Calculated properties

Task: estimate the HSE12 result for Pb2SeTe (110) (P2/m) (7.7 Å thick).
Answer: calculated direct gap E_g,dir 1.621 eV
In experiments on bulk PbSe0.5Te0.5 (alloy, Fm-3m), the band gap is 0.3 eV (300 K, optical gap).

Q: What does DFT-r2SCAN give for the (100) surface of MgZnO2 (P-4m2) (11.3 Å film)?
A: The electron affinity is 3.38 eV.

Q: What does DFT-r2SCAN give for a neutral native Nb interstitial (Nb_i) in K3HfNb2O9 (P-3m1) (30-atom simulation cell, with respect to the elemental phases)?
A: The E_f is -0.88 eV.

Task: estimate the r²SCAN+rVV10 result for Sn substituting for Fe (Sn_Fe) in LiMgFeO3 (C2) (1 out of 8).
Answer: total spin moment per cell 4.004 μ_B and largest on-site spin moment 4.007 μ_B

Task: estimate the SCAN+rVV10 result for Cs3H2F (Immm).
Answer: calculated direct gap E_g,dir 3.110 eV

Q: What does DFT-r2SCAN give for a neutral native N interstitial (N_i) in Ta5C2N3 (P-6m2) (40-atom simulation cell, with respect to the elemental phases)?
A: The E_f is -0.57 eV.

Task: estimate the HSEsol result for Mo2CoNi2Si4 (P-3m1).
Answer: D(E) averaged from about 0.2 eV below to about 0.2 eV above E_F 0.424 states/eV per atom

Task: estimate the DFT-HSE06 result for FeAlGe (001) (P4/nmm) (21.9 Å thick) (remark: doubtful: it includes the strain energy of another functional's geometry).
Answer: surface energy 1.47 J/m^2

Task: estimate the BLYP result for NaMg2AlS4 (I-42m) (remark: doubtful: it includes the strain energy of another functional's geometry).
Answer: ΔH_f -1.50 eV/atom

Task: estimate the PET-OMAD-S (machine-learned potential) result for WInO4 (Pmmm).
Answer: polycrystalline shear modulus in the Voigt-Reuss-Hill approximation 77.68 GPa, modulus of elasticity (Hill average) 204.4 GPa, maximum zone-centre phonon frequency ω_max of the modelled cell 815.5 cm⁻¹, Voigt-Reuss-Hill Poisson ratio ν_VRH 0.316, polycrystalline longitudinal elastic wave velocity v_l 5.929 km/s and polycrystalline transverse sound velocity 3.076 km/s

Task: estimate the DFT-r2SCAN result for the neutral Pt vacancy (V_Pt) in PtIn6 (P4/mmm) (calculated in a cell of 28 atoms).
Answer: D(E) averaged from about 0.4 eV below to about 0.4 eV above E_F 0.445 states/eV per atom

Q: What does PET-OMat-S (machine-learned potential) give for Ti3Mo (Fm-3m)?
A: The Debye temperature Θ_D from the average sound velocity is 84.97 K.
As measured, Ti0.75Mo0.25 (alloy, bcc (β), Im-3m) has a Debye temperature of 320 K (calorimetric, low-temperature specific heat).